First-principles data

trigonal Ba$_2$SrZr$_3$O$_9$ in P$\bar{3}$m1 by PBE → effective mass of electrons 0.50 m₀
rhombohedral ordered Al$_{1.5}$Ga$_{0.5}$O$_3$ in R3 by PBE+D3(BJ) → theoretical smallest direct gap 4.857 eV [measured: Al1.5Ga0.5O3 (alloy, R-3c): band gap 7.88 eV (film, XPS energy-loss onset)]
cubic ThSb in Pm$\bar{3}$m by PBEsol+SOC → DOS within ~0.2 eV of E$_F$ 1.000 states/eV per atom, average band velocity magnitude at E$_F$ 3.789 10⁵ m/s
cubic Mo$_3$Ni in Pm$\bar{3}$m by PBEsol → theoretical density 10.24 g/cc, average distance from each atom to its closest neighbor 2.709 Å, length of lattice vector a 3.831 Å, average Mo-site bond length (12 nearest neighbors) 2.709 Å
Ge2BC2 in I4/mmm by r2SCAN+SOC → DOS within ~0.2 eV of E$_F$ 0.150 states/eV per atom
monoclinic KLaZrTiO$_6$ in P2/m by PBE (remark: doubtful) → directionally averaged hole effective mass (harmonic mean) 1.458 m₀
tetragonal Na$_3$Cl$_2$Br in I4/mmm, +2% biaxial strain parallel to (110) by SevenNet-0 (machine-learned potential) → lowest optical phonon frequency at Γ (imaginary shown as negative) 55.40 cm^-1
trigonal Ba$_2$SrO$_3$ in P$\bar{3}$m1, under an applied pressure of 4 GPa by PBE → lowest optical phonon frequency at Γ (imaginary shown as negative) 63.14 cm^-1, average high-frequency dielectric constant 4.188
trigonal LaScO$_3$ in P3m1, same cell size and shape as LaYO$_3$ by PBE → lowest optical phonon frequency at Γ (imaginary shown as negative) 111.0 cm^-1, average high-frequency dielectric constant 4.831, zero-frequency electronic refractive index (directional average) 2.198, linear birefringence (e-ray index minus o-ray index) -0.041 [measured: LaScO3 (Pnma): refractive index 2.15 (film, ellipsometry at 400 nm)]
rhombohedral ordered Sn$_{1.5}$Si$_{1.5}$N$_4$ in R3 by mBJ (remark: doubtful) → directionally averaged hole effective mass (harmonic mean) 1.941 m₀
W by PBEsol → mean atomic volume 16 Å³/atom [measured: volume 15.85 Å³/atom (diffraction)]
rhombohedral YAgOTe in R3m by SevenNet-0 (machine-learned potential) (remark: without LO-TO splitting) → ω$_{max}$(Γ) 217 cm^-1
Zr2N2S in P63/mmc by LDA → length of lattice vector a 3.571 Å, c lattice constant 12.62 Å, theoretical density 5.777 g/cc, average distance from each atom to its closest neighbor 2.241 Å, minimum first-shell coordination distance d$_{min}$ of N 2.108 Å, longest center-to-vertex distance in the N coordination polyhedron 2.161 Å [measured: a = 3.602, c = 12.817 Å (powder, diffraction)]
trigonal HfSn$_2$Se$_6$ in P$\bar{3}$m1, same cell size and shape as HfPt$_2$Se$_6$ by LDA → DOS within ~0.2 eV of E$_F$ 0.090 states/eV per atom
rhombohedral PbFe$_2$HfO$_6$ in R3 by PBEsol (remark: doubtful) → directionally averaged hole effective mass (harmonic mean) 2.108 m₀
tetragonal HfVO$_4$ in I4$_1$md by PBEsol → formation energy per atom -3.0 eV atom⁻¹
WTe$_2$, 2D sheet by LAK → VBM depth below vacuum 4.7 eV
Lu5Sn3 in P63/mcm by r²SCAN (remark: doubtful: the average over energy may be far from the value at the Fermi level itself, and can even change the other way) → DOS within ~0.4 eV of E$_F$ 0.476 states/eV per atom
CsCu3S2 in P-3m1, -4.5% uniaxial strain along [1-100] by PBE → static ε$_r$ 7
trigonal Sn$_2$CdSeTe$_2$ in P3m1 by SevenNet-0 (machine-learned potential) → mean atomic volume 30 Å³/atom
Mn2Co3Ni3 in P4mm by SevenNet-0 (machine-learned potential) → VRH shear modulus G 48.39 GPa, Young's modulus E in the Hill approximation 126.0 GPa, elastic constant C$_{11}$ 159.9 GPa, elastic constant C$_{12}$ 95.05 GPa, elastic constant C$_{13}$ 82.37 GPa, elastic constant C$_{33}$ 127.4 GPa
trigonal ordered W$_{0.5}$Mo$_{0.5}$S$_{1.5}$Se$_{0.5}$ in P3m1 by PBE+D3(BJ) → length of lattice vector a 3.181 Å, c lattice constant 12.27 Å, theoretical density 7.025 g/cc, average distance from each atom to its closest neighbor 2.425 Å, minimum first-shell coordination distance d$_{min}$ of Mo 2.397 Å, longest center-to-vertex distance in the Mo coordination polyhedron 2.518 Å
rhombohedral ordered LiTa$_{0.5}$Nb$_{0.5}$O$_3$ in R$\bar{3}$ by MACE-MPA-0 (machine-learned potential) → VRH shear modulus G 95.42 GPa, Young's modulus E in the Hill approximation 233.7 GPa, elastic constant C$_{11}$ 266.2 GPa, elastic constant C$_{12}$ 56.10 GPa, elastic constant C$_{13}$ 94.57 GPa, elastic constant C$_{33}$ 250.2 GPa
orthorhombic perovskite BaTiO$_3$, under uniaxial strain of +3% in the [010] direction, other dimensions fixed by rigid-ion Morse (force field) (remark: doubtful) → elastic strain energy 10.40 meV atom⁻¹, uniaxial stress (tension positive) 8.371 GPa